Computed values

Q: What does GGA-PBEsol give for zincblende MgTe (+2.4% [001] uniaxial strain)?
A: The average volume per atom is 34 Å³ per atom.
In the lab, unstrained MgTe (P63mc) shows a volume of 33.00 Å³/atom (diffraction).

Q: What does PET-OMAD-S (machine-learned potential) give for Nb5Ta2 (R-3m) (remark: without LO-TO splitting)?
A: The top zone-centre optical mode is 194 cm^-1.

Q: What does r²SCAN give for AuF3 (P6322)?
A: The calculated E_g is 0.0 eV.

Task: estimate the GLLB-SC result for O8Si2TiZr (Immm) (at the lattice parameters of ZrTiGe2O8).
Answer: calculated E_g 3.3 eV